DFT results

HSE06 predicts that 2H delafossite AgInO₂ has a theoretical bandgap energy of 1.67 eV. As measured, AgInO2 (3-layer polytype, R-3m) has a band gap of 2.05 eV (powder, diffuse reflectance).
HSE06 predicts that Au9InSb2 (P-3m1) has a theoretical bandgap energy of 0.00 eV.
r2SCAN predicts that tetragonal PdRuSc₂ (P4/mmm) has a theoretical bandgap energy of 0.00 eV.
SCAN+rVV10 predicts that monoclinic CaCl₃PZn₂ (Pm) (at the lattice parameters of CaZn₂PBr₃) has a theoretical bandgap energy of 2.37 eV.
HSE12s+SOC gives hexagonal AuBaSi (P6₃/mmc) a theoretical bandgap energy of 0.00 eV.
MS2 predicts that rhombohedral HfLaP₂ (R3̄m) has a theoretical bandgap energy of 0.00 eV.
GW (G0W0@r²SCAN) gives orthorhombic GeHf₂O₈Sn (Cmmm) a theoretical bandgap energy of 3.95 eV.
HSE06 gives orthorhombic Al₃Cd₂La₆Zn (Cmmm) a theoretical bandgap energy of 0.00 eV.
HSE06 gives triclinic AlCu₂InSe₃Te (P1) a theoretical bandgap energy of 1.44 eV.
LAK gives tetragonal HfO₄Si (I4₁/amd) (+3% isotropic strain within the (001) plane) a theoretical bandgap energy of 5.80 eV. Experiment gives unstrained HfO4Si (amorphous) a band gap of 6.0 eV.
HSEsol gives tetragonal AgAl₂Pd (P4/mmm) a theoretical bandgap energy of 0.00 eV.
mTASK predicts that rhombohedral AuPSr₂ (R3̄m) has a theoretical bandgap energy of 1.42 eV.
r2SCAN gives Cd2HgBe2Se5 (R3m) (on the lattice of Cd2HgBe2S5) a theoretical bandgap energy of 1.15 eV.
r2SCAN predicts that MoB (I41/amd) (+0.75% shear strain between [110] and [001]) has a theoretical bandgap energy of 0.00 eV. Experimentally, unstrained MoB (α, I41/amd) has a band gap of 0 eV (metallic, no gap).
evGW0@r²SCAN predicts that orthorhombic AuMgRbSe₂ (Cmme) has a theoretical bandgap energy of 3.43 eV.
HSE06 predicts that trigonal STi₂ (P3̄m1) has a theoretical bandgap energy of 0.00 eV. As measured, STi2 (Pnnm) has a band gap of 0 eV (metallic, no gap).